{"compound": "BiSbSe3", "space_group": "Cm", "method": "MACE-MPA-0 (machine-learned potential)", "volume [Å³ per atom]": 32}
{"compound": "NiCoCr6V2Nb2", "space_group": "#10", "method": "HSE", "volume [Å³ per atom]": 13}
{"compound": "PbTe", "space_group": "P63/mmc", "system": "started as wurtzite", "lab value": "PbTe (Fm-3m): volume 33.60 Å³/atom (diffraction)", "method": "GFN1-xTB (tight binding)", "volume [Å³ per atom]": 38}
{"compound": "Sn2S3Te", "space_group": "#156", "method": "rev-vdW-DF2", "volume [Å³ per atom]": 25}
{"compound": "Ta2Pt", "space_group": "I4/mmm", "method": "vdW-DF-C09", "volume [Å³ per atom]": 17}
{"compound": "AlInPAs", "space_group": "#156", "method": "PBEsol+D3(BJ)", "volume [Å³ per atom]": 23}
{"compound": "SnZnSe", "space_group": "#156", "method": "LDA", "volume [Å³ per atom]": 21}
{"compound": "Ga3Y", "space_group": "#139", "method": "GGA-PBEsol", "volume [Å³ per atom]": 19}
{"compound": "CuAl3W10Ti2", "space_group": "#42", "method": "CHGNet 0.3.0 (machine-learned potential)", "volume [Å³ per atom]": 16}
{"compound": "InTi5", "space_group": "#65", "system": "+1.5% uniaxial strain along [010]", "method": "PET-MAD-S 1.6 (machine-learned potential)", "volume [Å³ per atom]": 18}
{"compound": "V2LaO6", "space_group": "#12", "method": "PET-OMat-S (machine-learned potential)", "volume [Å³ per atom]": 16}
{"compound": "TiTaMoCo", "space_group": "F-43m", "method": "EAM (force field)", "volume [Å³ per atom]": 16}
{"compound": "NiAs-type PtSb", "space_group": "#194", "lab value": "volume 20.10 Å³/atom (diffraction)", "method": "HISS+SOC", "volume [Å³ per atom]": 20}
{"compound": "Pb4CdSe3Te2", "space_group": "#8", "method": "MACE-MPA-0 (machine-learned potential)", "volume [Å³ per atom]": 31}
{"compound": "Al5Co2Ru3", "space_group": "#166", "method": "PET-OMat-S (machine-learned potential)", "volume [Å³ per atom]": 13}
{"compound": "FeSc2Mg", "space_group": "#123", "system": "-1% biaxial strain in the (001) plane", "method": "TM", "volume [Å³ per atom]": 19}